compound & symmetry & case & lab value & functional & remark & result \\
\hline
Cs$_{2}$AuF$_{4}$ & I4/mmm & +1.2% (001) biaxial strain & - & PBEsol & - & D(E) averaged from about 0.2 eV below to about 0.2 eV above E$_{F}$ 0.340 states/eV per atom; strain-induced change in total energy 0.279 meV atom⁻¹; average in-plane stress (tensile positive) 0.574 GPa \\
nickel & - & - & ordered moment = 0.62 μB (for Ni, neutron scattering) & PBEsol & - & D(E) averaged from about 0.2 eV below to about 0.2 eV above E$_{F}$ 1.648 states/eV per atom; Fermi-surface average of v$_{F}$ 2.857 10⁵ m/s; spin polarization near the Fermi level -79.51 %; largest single-site spin moment (m$_{max}$) 0.628 μB \\
GeV$_{3}$C$_{3}$Sn & Pmm2 & under 2 GPa & - & PBEsol & - & D(E) averaged from about 0.2 eV below to about 0.2 eV above E$_{F}$ 0.528 states/eV per atom \\
TaNbAsP & P3m1 & +1.2% shear strain between [11-20] and [0001] & - & PBE & - & D(E) averaged from about 0.2 eV below to about 0.2 eV above E$_{F}$ 0.193 states/eV per atom; strain-induced change in total energy 1.367 meV atom⁻¹; shear stress σ$_{s}$ 2.166 GPa \\
PbSi$_{4}$ & Cm & at the lattice parameters of SnSi$_{4}$ & - & PBEsol & - & D(E) averaged from about 0.2 eV below to about 0.2 eV above E$_{F}$ 0.146 states/eV per atom \\
Pb$_{3}$ZnSe$_{4}$ & R$\bar{3}$m & under 6 GPa & - & PBEsol & doubtful & D(E) averaged from about 0.2 eV below to about 0.2 eV above E$_{F}$ 0.041 states/eV per atom \\
Pt3TeSe5 & P3m1 & +1.6% biaxial strain in the (0001) plane & - & TPSS & doubtful & D(E) averaged from about 0.2 eV below to about 0.2 eV above E$_{F}$ 0.349 states/eV per atom \\
NiIn2 & I4/mmm & - & - & PBEsol & - & D(E) averaged from about 0.2 eV below to about 0.2 eV above E$_{F}$ 0.580 states/eV per atom \\
WNbC & R3m & - & - & PBEsol & - & D(E) averaged from about 0.2 eV below to about 0.2 eV above E$_{F}$ 0.590 states/eV per atom; Fermi-surface average of v$_{F}$ 5.058 10⁵ m/s; isotropically averaged Drude plasma energy 5.859 eV; ω$_{p}$ (basal plane) 5.986 eV; unscreened plasma frequency along c 5.598 eV; direction-averaged ρλ 8.078 10⁻¹⁶ Ω m² \\
bcc indium metal & - & -1% uniaxial deformation along [111] & - & PBE & - & D(E) averaged from about 0.2 eV below to about 0.2 eV above E$_{F}$ 0.472 states/eV per atom; Fermi-surface average of v$_{F}$ 14.53 10⁵ m/s; strain-induced change in total energy 0.367 meV atom⁻¹; axial stress under uniaxial loading (tensile positive) -0.256 GPa \\
SnReSe$_{4}$ & P$\bar{6}$m2 & +0.8% (0001) biaxial strain & - & PBE & - & D(E) averaged from about 0.2 eV below to about 0.2 eV above E$_{F}$ 0.516 states/eV per atom \\
HfTa$_{2}$Nb$_{2}$C$_{5}$ & Cm & +1.6% (001) biaxial strain & - & r2SCAN & - & D(E) averaged from about 0.2 eV below to about 0.2 eV above E$_{F}$ 0.310 states/eV per atom \\
Fe$_{4}$CoPt$_{2}$Ni & Cm & -0.75% (001) biaxial strain & - & PBEsol & - & D(E) averaged from about 0.2 eV below to about 0.2 eV above E$_{F}$ 0.852 states/eV per atom; spin polarization near the Fermi level -37.51 %; largest single-site spin moment (m$_{max}$) 2.762 μB; strain-induced change in total energy 1.126 meV atom⁻¹; average in-plane stress (tensile positive) -2.085 GPa \\
TaNbC$_{2}$ & P4/mmm & +2% biaxial strain parallel to (110), zero out-of-plane strain & - & PBEsol & - & D(E) averaged from about 0.2 eV below to about 0.2 eV above E$_{F}$ 0.349 states/eV per atom; Fermi-surface average of v$_{F}$ 8.372 10⁵ m/s; strain-induced change in total energy 21.97 meV atom⁻¹; average in-plane stress (tensile positive) 15.23 GPa \\
C15 ZrMo2 & Fd-3m & +0.8% uniaxial strain along [110] & - & r2SCAN & - & D(E) averaged from about 0.2 eV below to about 0.2 eV above E$_{F}$ 0.513 states/eV per atom; strain-induced change in total energy 0.619 meV atom⁻¹; axial stress under uniaxial loading (tensile positive) 1.394 GPa \\
YGa$_{2}$ & P6/mmm & - & - & LDA & - & D(E) averaged from about 0.2 eV below to about 0.2 eV above E$_{F}$ 0.436 states/eV per atom; Fermi-surface average of v$_{F}$ 6.074 10⁵ m/s \\
TaNBr & Cmmm & - & - & MS2 & - & D(E) averaged from about 0.2 eV below to about 0.2 eV above E$_{F}$ 0.425 states/eV per atom \\
SrZnOsO$_{4}$ & I4mm & under 1.5 GPa & - & AM05 & - & D(E) averaged from about 0.2 eV below to about 0.2 eV above E$_{F}$ 0.425 states/eV per atom \\
CeAgCuGe$_{2}$ & I$\bar{4}$m2 & - & - & PBEsol & doubtful & D(E) averaged from about 0.2 eV below to about 0.2 eV above E$_{F}$ 1.386 states/eV per atom; spin polarization near the Fermi level 76.79 % \\
Rb$_{4}$PCl & P$\bar{6}$m2 & at the lattice parameters of Cs$_{4}$PCl & - & optB86b-vdW & doubtful & D(E) averaged from about 0.2 eV below to about 0.2 eV above E$_{F}$ 0.073 states/eV per atom \\
AcH2 & Fm-3m & -2.25% uniaxial strain along [111] & - & r²SCAN+rVV10 & - & D(E) averaged from about 0.2 eV below to about 0.2 eV above E$_{F}$ 0.283 states/eV per atom; Fermi-surface average of v$_{F}$ 6.027 10⁵ m/s; strain-induced change in total energy 3.272 meV atom⁻¹; axial stress under uniaxial loading (tensile positive) -2.664 GPa \\
TiNbCo4Al2 & P-4m2 & +1% biaxial strain in the (001) plane, other dimensions held & - & PBE & doubtful: the average over energy may be far from the value at the Fermi level itself, and can even change the other way & D(E) averaged from about 0.2 eV below to about 0.2 eV above E$_{F}$ 0.929 states/eV per atom \\
TaNb$_{3}$VN$_{5}$ & Cm & -1.2% (001) biaxial strain & - & r2SCAN & - & D(E) averaged from about 0.2 eV below to about 0.2 eV above E$_{F}$ 0.096 states/eV per atom; strain-induced change in total energy 7.066 meV atom⁻¹; average in-plane stress (tensile positive) -8.913 GPa \\
CoPtAl$_{2}$ & Pmc2$_{1}$ & - & - & PBEsol & - & D(E) averaged from about 0.2 eV below to about 0.2 eV above E$_{F}$ 0.577 states/eV per atom \\
Cu2CdSiO4 & P-3m1 & - & - & PBE & doubtful & D(E) averaged from about 0.2 eV below to about 0.2 eV above E$_{F}$ 0.371 states/eV per atom \\
orthorhombic tungsten diphosphide & - & -1.2% uniaxial deformation along [100] & - & PW91 & - & D(E) averaged from about 0.2 eV below to about 0.2 eV above E$_{F}$ 0.168 states/eV per atom \\
Yb2RbTlS2Se2 & R3m & -1.2% biaxial strain in the (0001) plane & - & PBEsol & doubtful & D(E) averaged from about 0.2 eV below to about 0.2 eV above E$_{F}$ 1.585 states/eV per atom; strain-induced change in total energy 1.587 meV atom⁻¹ \\
PdNi & Pm$\bar{3}$m & - & - & PBEsol & - & D(E) averaged from about 0.2 eV below to about 0.2 eV above E$_{F}$ 1.497 states/eV per atom; Fermi-surface average of v$_{F}$ 2.690 10⁵ m/s; largest single-site spin moment (m$_{max}$) 0.825 μB; ΔE relative to C2/m 49.68 meV atom⁻¹ \\
Ti$_{2}$MoN$_{3}$ & Immm & under 12 GPa & - & r2SCAN & - & D(E) averaged from about 0.2 eV below to about 0.2 eV above E$_{F}$ 0.406 states/eV per atom \\
Ge$_{5}$C$_{3}$ & Cm & - & - & GFN1-xTB (tight binding) & - & D(E) averaged from about 0.2 eV below to about 0.2 eV above E$_{F}$ 0.158 states/eV per atom \\
ScTaMnCo & P4mm & - & - & PBE & doubtful & D(E) averaged from about 0.2 eV below to about 0.2 eV above E$_{F}$ 0.454 states/eV per atom; spin polarization near the Fermi level 13.89 % \\
AlB2-type ScB2 & P6/mmm & - & - & r2SCAN & - & D(E) averaged from about 0.2 eV below to about 0.2 eV above E$_{F}$ 0.281 states/eV per atom; Fermi-surface average of v$_{F}$ 6.316 10⁵ m/s \\